When BCsNa2O3 (No. 59) is calculated with G₀W₀@r2SCAN, before the exciton, the computed band gap by G0W0, before the exciton is 6.64 eV.
When LiCaC2N (P1) is calculated with DFT-PBEsol, the density is 2.34 g/cm³.
When Pd5TlSb (P4/mmm) is calculated with DFT-r2SCAN, the bulk modulus is 142 GPa.
When AgAuTi2 (No. 25) (no spin) is calculated with DFT-r2SCAN, the energy of formation is -0.13 eV per atom.
When LiScTe2 (No. 164) is calculated with diffusion Monte Carlo on cohesion (with LDA's fixed nodes, against r2SCAN), the correction by diffusion Monte Carlo to the cohesive energy is -0.02 eV per atom.
We ran r2SCAN+D4 on Ge5Sb2Te5 (No. 156) and found that its volume is 28.5 Å³ per atom.
We ran DFT-PBE on Na2O3Pt (No. 12) and found that its volume is 11.7 Å³ per atom. In experiments on Na2O3Pt (C2/c), the volume is 11.23 Å³/atom (diffraction).
When Cl6Na2Ni (No. 225) is calculated with DFT-PBE, the volume is 23.5 Å³ per atom.
We ran r2SCAN+U on AlAs2FeO8 (No. 47) and found that its net moment is 0.00 μB per atom.
When HgWTe2 (P-6m2) is calculated with r2SCAN+D4, the energy of formation is -0.04 eV per atom.
We ran DFT-r2SCAN on IrSiTi (No. 62) and found that its bulk modulus is 226 GPa.
When Sc4Hf6Co2Ni7 (P-1) is calculated with DFT-r2SCAN, the volume is 16.4 Å³ per atom.
When ScTeCl (P63mc) is calculated with DFT-PBE, the energy of formation is -1.57 eV per atom.
We ran DFT-r2SCAN on Mn9PbPd10 (No. 83) and found that its largest atomic moment is 4.17 μB, its magnetisation is 0.18 T, its size of the spin polarisation at Fermi level is 36 % and its lead of parallel spins over the best other order is -105 meV per magnetic atom.
When Na4Co3O8 (P4132) is calculated with r2SCAN+U (remark: the magnetic order is undecided), the net moment is 0.00 μB per atom.
When FeO7SbSm2 (No. 74) is calculated with r2SCAN+U, the energy of formation is -2.77 eV per atom.